| compound | space group | system | method | remark | result | lab value |
|---|---|---|---|---|---|---|
| Sn3N4 | P31c | - | DFT (PBE) | - | crystallographic density Dx 5.616 g/cm3; mean NN distance 2.050 angstrom; a-axis length 9.199 angstrom; unit cell dimension c 6.651 angstrom; Sn-site bond length averaged over the 4 nearest neighbours 2.061 angstrom | Sn3N4 (γ, spinel, Fd-3m): density 7.42 g/cm³ |
| alpha-LiH2N | I-4 | -3% biaxial strain in the (110) plane | DFT (PBEsol) | - | E(ε) − E(0) 2.818 meV/atom; average of the two in-plane principal stresses (tension taken as positive) -2.014 GPa | - |
| HfSiO4 | Cmmm | +1.2% biaxial strain in the (100) plane | DFT (PBE) | - | cell volume per atom 11 A^3/atom | unstrained HfSiO4 (I41/amd): volume 10.73 Å³/atom (diffraction) |
| AgSbTe2 | R-3m | - | PBEsol+SOC | - | electronic density of states near the Fermi level (within about 0.2 eV) 0.250 states/eV per atom | - |
| Ga3AlN4 | P-43m | -0.5% uniaxial strain along [111] | WC | - | calculated minimum direct energy gap 2.054 eV | Ga3AlN4 (alloy, P63mc): band gap 3.95 eV (film, 106 nm, 300 K, spectroscopic ellipsometry) |
| HfO2 | P42/nmc | +1.5% uniaxial strain along [100] | GW (G₀W₀@LDA) | - | calculated minimum direct energy gap 6.437 eV | unstrained HfO2 (phase not stated): smallest direct gap 5.9 eV |
| LiBiSeTe | Pmn2_1 | +3% uniaxial strain along [001], other dimensions held | PBE0@PBE | - | calculated minimum direct energy gap 2.076 eV | - |
| ordered CdTe0.25Se0.75 | P-43m | - | PET-OMAD-S (machine-learned potential) | - | lowest zone-center optical phonon frequency (negative if imaginary) 37.23 cm-1 | - |
| Sc3InN4 | C2/m | +0.75% biaxial strain in the (001) plane | DFT (PBE) | - | lowest zone-center optical phonon frequency (negative if imaginary) 122.0 cm-1; direction-averaged optical dielectric constant 9.704; mean long-wavelength refractive index 3.115 | - |
| CsBiF6 | R-3 | - | HSE06@PBE | - | calculated Eg 5.2 eV | - |
| Sr2InSbN4 | C2/m | - | PET-OMat-S (machine-learned potential) | - | cell volume per atom 15 A^3/atom | - |
| Ga3Al3N5P | Cm | - | MACE-MPA-0 (machine-learned potential) | - | lowest zone-center optical phonon frequency (negative if imaginary) 127.8 cm-1 | - |
| MgS | P6_3mc | - | DFT (PBEsol) | - | cell volume per atom 23 A^3/atom | MgS (Fm-3m): volume 17.61 Å³/atom (diffraction) |
| TaNbMo4P6 | Cm | - | DFT (PBEsol) | - | calculated Eg 0.0 eV | - |
| CoPdNi | P3m1 | - | DFT (PBE) | - | unscreened plasma frequency along c 5.400 eV; ρ0λ averaged over transport directions 6.154 10⁻¹⁶ Ω m²; bulk resistivity × MFP, basal plane 5.241 10⁻¹⁶ Ω m²; product of resistivity and electron mean free path along the c direction 9.448 10⁻¹⁶ Ω m² | - |
| In4GaP3Sb2 | R3m | +1.5% biaxial strain in the (0001) plane | DFT (PBEsol) | - | cell volume per atom 28 A^3/atom | - |
| V2S2SeTe | P3m1 | - | DFT (LDA) | doubtful: it includes the strain energy of another functional's geometry | formation energy -0.8 eV atom⁻¹ | - |
| ordered W0.5Mo0.5Te2 | - | 2D slab | DFT (PBEsol) | - | electronic density of states near the Fermi level (within about 0.2 eV) 0.199 states/eV per atom | - |
| LaSO | Cmce | -0.75% biaxial strain in the (001) plane | DFT (r2SCAN) | - | maximum distance from La to its first-shell neighbors 2.424 angstrom; εzz (z normal to the (001) plane) 0.548 % | - |
| CaB2SnO6 | R-3 | - | DFT (PBE) | - | effective mass of electrons 0.70 mₑ | - |
| zinc blende AlP | - | at 1.5 GPa | r2SCAN+D3(BJ) | without LO-TO splitting | ω_max(Γ) 454 cm-1 | AlP (zincblende, F-43m) at ambient pressure: zone-centre TO phonon 54.5 meV, or 440 cm⁻¹ |
| Al2Sn2O7 | C2/m | - | DFT (PBEsol) | doubtful: it relaxed to a cell whose proportions differ from the given one's by over 8% | calculated Eg 1.7 eV | - |
| W2SSeTe2 | P3m1 | -1.5% biaxial strain in the (0001) plane | rev-vdW-DF2 | - | cell volume per atom 22 A^3/atom | - |
| GeSi2N4 | Imma | +1.12% shear strain between [010] and [001] | DFT (PBEsol) | - | lowest zone-center optical phonon frequency (negative if imaginary) 171.1 cm-1; direction-averaged optical dielectric constant 5.806; mean long-wavelength refractive index 2.409 | - |